At the DFT-LDA level, Sn2Ge5Si (space group I-42m) (-1% biaxial strain in the (001) plane) shows an average volume per atom of 24 Å³ per atom.
According to DFT (PBEsol), Pt2Mo-type Ni2V (space group Immm, orthorhombic) (-1.5% isotropic strain within the (010) plane) has a cell parameter a of 2.460 Å, a unit-cell edge length b of 3.588 Å, a lattice parameter c of 7.393 Å, a density ρ of 8.569 g cm⁻³, an average nearest-neighbor distance of 2.449 Å and a shortest center-to-vertex distance in the Ni coordination polyhedron of 2.449 Å. Experiment gives Ni2V (Immm) a = 2.559, b = 3.549, c = 7.641 Å (diffraction, on the paper's own axes).
According to DFT-LDA, Li3As (lithium arsenide) (space group P6/mmm, hexagonal) (remark: doubtful) has a static relative permittivity of 8.
According to B3LYP, FeTeSe (space group Pmn2_1, orthorhombic) (uniaxial strain ∥ [010]: -1.5%) has a theoretical minimum direct energy gap of 2.024 eV.
At the DFT (PBEsol) level, TaBiCa2O6 (space group P4/mmm, tetragonal) (under 12 GPa pressure) shows a DOS near E_F (about ±0.2 eV) of 0.151 states/eV per atom.
According to DFT-LDA, Mo6Ti (space group Fmmm, orthorhombic) has a DOS near E_F (about ±0.2 eV) of 0.711 states/eV per atom.
At the PET-OMat-S (machine-learned potential) level, Pt2MoSi3 (space group Pmc2_1, orthorhombic) shows an average volume per atom of 15 Å³ per atom. In experiments on it, the volume is 14.57 Å³/atom (293 K, diffraction).
According to CHGNet 0.3.0 (machine-learned potential), BiAlAg6 (space group Pmm2, orthorhombic) (uniaxial strain ∥ [010]: +1.5%) has an average volume per atom of 20 Å³ per atom.
According to HSE06@PBE, ordered Cd0.5Hg0.5InAlO4 (space group Pm, monoclinic) has a theoretical minimum direct energy gap of 1.877 eV.
According to PW91, CuNa2LiSe2 (space group P-6m2, hexagonal) (+0.5% isotropic strain within the (0001) plane) has an average volume per atom of 21 Å³ per atom.
At the GFN1-xTB (tight binding) level, HgCuAgI4 (space group P222, orthorhombic) (+1.6% isotropic strain within the (100) plane) shows a strain energy E_s of 1.339 meV atom⁻¹ and a half-trace of the in-plane stress tensor (compression negative) of 0.363 GPa.
At the DFT (PBEsol) level, Ni9Fe2Mn (space group P4/mmm, tetragonal) (-0.8% isotropic strain within the (001) plane) shows a magnetization M of 1.2 μB per atom.
According to DFT (PBEsol), Pt2Si (diplatinum silicide) (space group I4/mmm, tetragonal) has a DOS near E_F (about ±0.2 eV) of 0.253 states/eV per atom and an average band velocity magnitude at E_F of 10.27 10⁵ m/s.
According to DFT (r2SCAN), PbAl2SrO6 (space group P4/mmm, tetragonal) has a DOS near E_F (about ±0.2 eV) of 0.507 states/eV per atom.
According to DFT-LDA, BeSO4 (space group I-4) has an average volume per atom of 11 Å³ per atom. In experiments on it, the volume is 11.59 Å³/atom (diffraction).
At the PBE+rVV10L level, ZnSnO2 (space group R-3m, rhombohedral) shows a theoretical band gap E_g of 0.0 eV.
At the DFT (PBEsol) level, Li2SbNbO6 (space group P4/m, tetragonal) shows a theoretical minimum direct energy gap of 2.334 eV.
At the DFT (PBE) level, a nanosheet of Bi2SrO4 (in-plane strain: +0.75%, biaxial) shows an ionisation energy of 4.7 eV.
According to DFT (r2SCAN), Al5BN6 (space group P3m1, trigonal) (under 2.5 GPa pressure) has an average volume per atom of 10 Å³ per atom.
According to DFT (r2SCAN), LiRh2As (space group Fm-3m) (at 3 GPa) (remark: without LO-TO splitting) has a highest phonon wavenumber at q = 0 (without LO–TO splitting) of 441 1/cm.
According to MACE-MPA-0 (machine-learned potential), RuTiCa2O6 (space group Pmm2, orthorhombic) (remark: without LO-TO splitting) has a highest phonon wavenumber at q = 0 (without LO–TO splitting) of 715 1/cm.
At the DFT (PBEsol) level, Ti2Nb2CN3 (space group Pmmm) (-1% biaxial strain in the (100) plane) shows an average volume per atom of 10 Å³ per atom.
According to DFT-LDA, Sb4As3I3 (space group C2/m, monoclinic) has an average volume per atom of 29 Å³ per atom.
At the MACE-MPA-0+D3(BJ) (machine-learned potential) level, ordered SrHf0.5Zr0.5O3 (space group P4/m, tetragonal) shows an average volume per atom of 14 Å³ per atom.
At the PET-OMat-S (machine-learned potential) level, Cr2ZrN3 (space group I4/mmm, tetragonal) (remark: not the ground state) shows a frequency of the lowest Γ-point optical mode (negative values denote imaginary frequencies) of -68.43 1/cm.
According to TASK, GaSc2N3 (space group P-3m1, trigonal) (-2.25% (0001) biaxial strain, out-of-plane dimension fixed) has a theoretical minimum direct energy gap of 2.726 eV.
According to DFT (PBE), Ti3Al4 (space group C2/m) has an average volume per atom of 16 Å³ per atom.
At the SCAN level, GaAs (gallium arsenide) (space group F-43m, cubic) (in the GaP lattice) shows a theoretical band gap E_g of 1.5 eV. Measurements on unstrained GaAs (F-43m) find a band gap of 1.42 eV (300 K, bulk).
According to PET-OMAD-S (machine-learned potential), Na2CuInP2 (space group P-4m2) has a compression modulus of 44 GPa.
According to SevenNet-0 (machine-learned potential), LuAlLa2O6 (space group Pm, monoclinic) (remark: without LO-TO splitting) has a highest phonon wavenumber at q = 0 (without LO–TO splitting) of 703 1/cm.
At the non-SCC DFTB (tight binding) level, SiC2 (silicon dicarbide) (space group P-3m1, trigonal) (+1% (0001) biaxial strain, out-of-plane dimension fixed) shows a frequency of the lowest Γ-point optical mode (negative values denote imaginary frequencies) of 225.4 1/cm.
At the DFT (PBEsol) level, a nanosheet of Hf3S2Se2Te2 (in-plane strain: +0.5%, biaxial) shows an average nearest-neighbor distance of 2.614 Å, a thickness between the outermost atoms of 3.841 Å, a shortest center-to-vertex distance in the Te coordination polyhedron of 2.867 Å and a maximum distance from Te to its first-shell neighbors of 2.889 Å.